Calculated properties

| Formula | Symmetry | Theory | Remark | Heat of formation [eV/atom] | experiment |
|---|---|---|---|---|---|
| B2 CoAl | Pm-3m | DFT (r2SCAN) | doubtful: it includes the strain energy of another functional's geometry | -0.54 | formation enthalpy = -108 kJ/mol (give or take 0.03, by calorimetry, though another measurement gave -0.694 eV) |
| orthorhombic Ga2NP | Pmn2_1 | MACE-MPA-0+D3(BJ) (machine-learned potential) | - | -0.27 | - |
| Pd2Pt4Ge3 | Amm2 | DFT-PBEsol | doubtful: it includes the strain energy of another functional's geometry | -0.46 | - |
| monoclinic Mg3ZnCd2Te6 | Cm | PBEsol+D3(BJ) | doubtful: it includes the strain energy of another functional's geometry | -0.51 | - |